DFT results

GeAsSe(001) deposited on Bi$_{12}$GeO$_{20}$(100) by r²SCAN+rVV10 => ideal work of separation (W$_{sep}$) 0.354 J/m2, smallest cross-interface atomic separation 2.76 Å, interface dipole potential step ΔV 0.250 eV
Pd(111) deposited on Na$_{3}$P(0001) by r²SCAN+rVV10 (remark: this method failed a lab check: work of separation) => ideal work of separation (W$_{sep}$) 1.22 J/m2
Ti$_{5}$Si$_{3}$(10$\bar{1}$0) deposited on Ni$_{3}$S$_{2}$(21$\bar{3}$1) by r²SCAN+rVV10 => ideal work of separation (W$_{sep}$) 3.32 J/m2, smallest cross-interface atomic separation 2.21 Å, ΔΦ (Ti$_{5}$Si$_{3}$ relative to Ni$_{3}$S$_{2}$) -1.39 eV
ZrScN$_{2}$ [P4/mmm, no. 123] by r2SCAN => elastic shear modulus 180 GPa, E 432 GPa
Ag$_{3}$Hf on top of amorphous ZrO$_{2}$ by r2SCAN (remark: a learned potential made the glass; this method failed a lab check: effective work function on HfO₂) => effective metal work function 3.79 eV
vertical HfSe$_{2}$/GeS heterostructure of monolayers by r²SCAN+rVV10 => interface binding energy 16.5 meV Å⁻², d$_{interlayer}$ 3.26 Å, potential step due to the interface dipole 0.0508 eV
TiN(001) on a Sc$_{2}$Si$_{2}$O$_{7}$(110) substrate by r²SCAN+rVV10 => vertical distance across the interface 2.02 Å
Ag in the Cu matrix (T = 800 K) by r2SCAN => segregation free energy at grain boundaries (ΔF$_{seg}$) -0.351 eV, solute segregation energy at the strongest trapping site -0.613 eV, lattice volume expansion per solute atom 6.21 Å³
vertical PbO/ZnPS$_{3}$ heterostructure of monolayers by r²SCAN+rVV10 with HSE06 band edges => conduction band offset of PbO with respect to ZnPS$_{3}$ 1.54 eV
Tc(10$\bar{1}$1) deposited on LiZnN(110) by r²SCAN+rVV10 => smallest cross-interface atomic separation 1.96 Å, interface dipole potential step ΔV 1.99 eV
C2/m Sb2AsS2(20-1) on P21/m Bi2In4S9(001) by r²SCAN+rVV10 with HSE06 band edges => valence band offset of Sb$_{2}$AsS$_{2}$ with respect to Bi$_{2}$In$_{4}$S$_{9}$ 1.53 eV, conduction band offset of Sb$_{2}$AsS$_{2}$ with respect to Bi$_{2}$In$_{4}$S$_{9}$ -0.172 eV
TiBa$_{2}$S$_{4}$ [Pnma, no. 62] by r2SCAN => volume 27.9 Å^3/atom; vs experiment: volume = 27.27 Å³/atom (diffraction)
NbB$_{2}$(10$\bar{1}$1) on HgCdTe$_{2}$(100) [zincblende (110)] by r²SCAN+rVV10 with HSE06 band edges (remark: this method failed a lab check: a barrier's change between two metals on one substrate) => Φ$_{Bn}$ -0.361 eV, Φ$_{Bp}$ 0.794 eV
BaMg$_{2}$Bi$_{2}$(10$\bar{1}$1) covered by Ag$_{2}$O(100) by r²SCAN+rVV10 with HSE06 band edges => valence band offset of Ag$_{2}$O with respect to BaMg$_{2}$Bi$_{2}$ -1.31 eV, conduction band offset of Ag$_{2}$O with respect to BaMg$_{2}$Bi$_{2}$ -0.850 eV
MgTi$_{2}$O$_{5}$(001) deposited on BaSnO$_{3}$(110) by r²SCAN+rVV10 => ideal work of separation (W$_{sep}$) 1.49 J/m2, smallest cross-interface atomic separation 1.89 Å, interface dipole potential step ΔV 0.555 eV
CdBr$_{2}$(0001) deposited on Si(110), coincidence cell 3 by r²SCAN+rVV10 => ideal work of separation (W$_{sep}$) 0.192 J/m2, smallest cross-interface atomic separation 3.69 Å, interface dipole potential step ΔV -0.221 eV